Calculated properties

YWC2 (Pnma); r²SCAN+D3(BJ)-ATM; theoretical band gap 0.00 eV
FePt3 (I4/mmm); BEEF-vdW; density of states within about 0.4 eV of the Fermi level 1.038 states/eV per atom; spin polarisation near the Fermi level -19.07 %; largest spin moment on one atom 3.147 μB; vs measured: FePt3 (Pm-3m): ordered moment 3.3 μB (for Fe)
YbPdPb (P-62m); HSEsol; density of states within about 0.4 eV of the Fermi level 0.444 states/eV per atom
Pt4CuAl3(100) surface (Fmmm), t_film = 9.9 Å; r²SCAN+SOC; theoretical band gap 0.00 eV
CaCoF4(001) surface (I41/a), t_film = 8.2 Å; HSE06; mean distance to the nearest neighbour 1.991 Å; distance between the film's outermost nuclei 7.411 Å; shortest distance between two atoms 1.918 Å
HfTiB4 (I-4m2), point defect Ag_{Ti}, 1 of 9 replaced; GGA-PBEsol (remark: doubtful); substitution energy 6.57 eV
Mg5Pt3(101) surface (I4/mcm), t_film = 7.0 Å; r²SCAN (remark: doubtful); density of states within about 0.2 eV of the Fermi level 0.353 states/eV per atom
NbRu3(100) surface (I4/mmm), t_film = 7.7 Å; optB88-vdW; density of states within about 0.2 eV of the Fermi level 1.156 states/eV per atom
MgTa2O6 (P42/mnm), Sn substituting for Ta, 1 in 8; LDA; theoretical widest gap near the Fermi level 2.970 eV; theoretical gap between filled and empty levels 0.000 eV; vs measured: undoped MgTa2O6 (P42/mnm): band gap 4.28 eV (absorption edge in optical transmission)
ScHfZrAl3 (Imm2); rev-vdW-DF2 (remark: doubtful: it includes the strain energy of another functional's geometry); energy of mixing from ScZr2Al3 and ScHf2Al3 in the Imma structure -1.348 meV/atom
K2NaNbSe4(100) surface (I-42m), t_film = 4.0 Å; HISS; theoretical band gap 3.08 eV
TiGeO4 (I-4m2), (100) surface, 9.3 Å film; LDA (remark: doubtful: it includes the strain energy of another functional's geometry); surface energy 1.21 J/m2
A15 Mo3Pt (Pm-3n), Pd substituting for Mo, 4.17% Pd; LDA (remark: doubtful); density of states within about 0.4 eV of the Fermi level 0.952 states/eV per atom
HfTa4Nb5 (P4/mmm); r²SCAN+D3(BJ)-ATM+SOC; density of states within about 0.2 eV of the Fermi level 1.400 states/eV per atom
Nb6PtAg (Pm-3), point defect Li_{Ag}, 1 of 4 replaced; r²SCAN; substitution energy 0.47 eV
Ti4RuNi3Si4 (Pm); r²SCAN; lattice constant a 6.188 Å; lattice constant b 3.668 Å; lattice constant c 7.056 Å
LaAu2ZnAl (I-4m2), (100) surface, 6.3 Å film; r²SCAN+SOC; density of states within about 0.2 eV of the Fermi level 0.646 states/eV per atom
CaAuInGa(100) surface (C2/m), t_film = 5.2 Å; GGA-PBEsol; density of states within about 0.2 eV of the Fermi level 0.627 states/eV per atom
FePt2Au, (11-20)-oriented slab, t ≈ 8 Å, outermost Au atoms replaced with Cu; LDA; density of states within about 0.2 eV of the Fermi level 0.820 states/eV per atom; spin polarisation near the Fermi level -33.72 %; largest spin moment on one atom 3.106 μB
Sn2PtS4Se2, point defect V_{Sn}^0 (next to 3 S and 3 Se) in a sheet, 27 atoms per supercell; GGA-PBEsol; theoretical widest gap near the Fermi level 0.669 eV; theoretical gap between filled and empty levels 0.669 eV
silicon(IV) oxide (SiO2) (C2/m), point defect Ge_{O} (site 8 of 8), 1 of 24 replaced; r²SCAN; substitution energy 7.59 eV
ZnTiN2 (Pna21), (010) surface, 9.7 Å film; GGA-PBEsol; surface energy 1.73 J/m2
IrCo2NiGa4 (R-3m); PBEsol+DMFT; largest lasting moment of a d shell in the paramagnet 0.433 μB; largest instantaneous moment of a d shell 1.417 μB; mass enhancement of the quasiparticles 1.625
zirconium(IV) molybdate (ZrMo2O8) (P-3m1), point defect As_{Mo}, doped with 16.7% arsenic; TASK; net spin moment of the cell 0.998 μB; largest spin moment on one atom 0.551 μB